First-principles data

cubic perovskite cesium calcium fluoride by r2SCAN+D3(BJ) → volume 18 Å³/atom
ceria (CeO$_2$) in Fm$\bar{3}$m, (001)-plane biaxial strain: -0.5% by PET-OMat-S+D3(BJ) (machine-learned potential) → volume 13 Å³/atom; vs experiment: unstrained CeO2 (Fm-3m): volume = 13.18 Å³/atom (298 K, diffraction)
ordered Ba$_{0.5}$Sr$_{0.5}$TiO$_3$ in P4/mmm, (100)-plane biaxial strain: -2.4% by CHGNet 0.3.0 (machine-learned potential) → volume 12 Å³/atom
ZrWN$_2$ in R$\bar{3}$m by DFT-PBE → volume 11 Å³/atom
MgZn3O4 in Amm2, -0.8% uniaxial strain along [010] by vdW-DF-cx → volume 12 Å³/atom
ZnWF$_6$ in R$\bar{3}$ by PET-OMat-S (machine-learned potential) → volume 15 Å³/atom
ordered Hf$_{0.6}$Zr$_{0.4}$N in Immm by DFT-r2SCAN → volume 12 Å³/atom
Al2LuO6Y in I-42m by MACE-MPA-0+D3(BJ) (machine-learned potential) → volume 10 Å³/atom
sodium manganese trifluoride in Pm$\bar{3}$m by DFT-PBEsol → volume 14 Å³/atom; vs experiment: NaMnF3 (Pnma): volume = 12.76 Å³/atom (diffraction)
K$_4$CrPtF$_{12}$ in R$\bar{3}$m, (0001)-plane biaxial strain: +1% by MACE-MPA-0 (machine-learned potential) → volume 18 Å³/atom
GaAl$_2$NP$_2$ in P3m1 by DFT-PBE → volume 17 Å³/atom
Ca4GdB3O10 in Cm by PBE+U → volume 13 Å³/atom; vs experiment: volume = 12.49 Å³/atom (diffraction)